Computed values

Formula & Space group & System & Method & Remark & Result & measured \\
\hline
LiMg$_{2}$Ga & Fm-3m & - & PBE & - & mean density of states in a window of roughly ±0.2 eV centred on E$_{F}$ 0.283 states/eV per atom; Fermi-surface average of v$_{F}$ 6.864 10⁵ m/s; isotropically averaged Drude plasma energy 4.438 eV; ρ$_{0λ}$ averaged over transport directions 18.70 10⁻¹⁶ Ω m² & - \\
ZrNb$_{2}$N$_{3}$ & P-3m1 & - & PBEsol & - & mean density of states in a window of roughly ±0.2 eV centred on E$_{F}$ 0.438 states/eV per atom & - \\
Pb$_{2}$ZrSnO$_{6}$ & Amm2 & - & WC & - & calculated direct band gap 2.178 eV & - \\
NbWO4 & P21/c & at 4 GPa & HSEsol & - & calculated electronic band gap 0.00 eV & - \\
Ge$_{5}$C$_{3}$ & Cm & +1.5% biaxial strain in the (001) plane & GFN1-xTB (tight binding) & - & V/N 15.7 Å³/atom & - \\
Mo2S3Se & P-3m1 & +4.5% shear strain between [1-100] and [11-20] & LDA & - & m$_{h}$* (harmonic average over directions) 0.828 m_0 & - \\
vacancy-ordered double perovskite Rb$_{2}$SnCl$_{6}$ & Fm-3m & -3% uniaxial strain along [110] & AM05 & - & V/N 30.0 Å³/atom & unstrained Rb2SnCl6 (Fm-3m): volume = 28.94 Å³/atom (diffraction) \\
GeSiCSn & P3m1 & at 2 GPa & r²SCAN+rVV10 & - & calculated electronic band gap 0.00 eV & - \\
PtS$_{2}$ & P-3m1 & - & PBE+D3(BJ) & without LO-TO splitting & highest phonon wavenumber at q = 0 (without LO–TO splitting) 331 cm-1 & PtS2 (P-3m1): highest zone-centre phonon = 343 cm⁻¹ (film, Raman) \\
K$_{2}$TaNbO$_{6}$ & Fm-3m & - & r2SCAN & - & E$_{form}$ -2.85 eV/atom & - \\
CaCo$_{6}$B$_{4}$ & P6/mmm & - & PBE & - & V/N 11.3 Å³/atom & - \\
KNbH$_{3}$ & Pm-3m & +1% biaxial strain in the (111) plane & PBE & - & E(ε) − E(0) 0.893 meV/atom; mean biaxial stress (tension positive) 1.321 GPa & - \\